ordered In<sub>0.8</sub>Ga<sub>0.2</sub>P<sub>0.2</sub>As<sub>0.8</sub> (I4mm) by PET-OMat-S (machine-learned potential) → V/N 22.8 Å^3/atom
ZnS (P63mc) by SevenNet-l3i5 (machine-learned potential) → V/N 20.2 Å^3/atom [observed: ZnS (10-layer polytype, P63mc): volume 19.76 Å³/atom (diffraction)]